Within r²SCAN+rVV10, rock-salt TaC in Fm-3m is found to have an E_form of -0.72 eV/atom. In the lab, TaC (Fm-3m) shows a formation enthalpy of -0.7467 eV/atom (compiled thermochemical value). Within DFT (r2SCAN), BaCuLaO4 in I4mm, No. 107 is found to have an E_form of -2.43 eV/atom. Within r²SCAN+rVV10, Cs3Cu3Nb2Te8 in C2/c, No. 15 is found to have an E_form of -0.70 eV/atom. Al2CaLiPt2 in P-3m1, No. 164 was studied in r²SCAN+rVV10, where its E_form equals -0.91 eV/atom. Within DFT (r2SCAN), Pt2BeAl in Fm-3m is found to have an E_form of -0.83 eV/atom. Within DFT (r2SCAN), CuF6Nb in P-31c, No. 163 is found to have an E_form of -2.82 eV/atom. Within r²SCAN+rVV10, Tl2AlSe2Br in I-4m2 is found to have an E_form of -0.86 eV/atom. YPt2TlP2 in P-3m1 was studied in DFT (r2SCAN), where its E_form equals -0.88 eV/atom.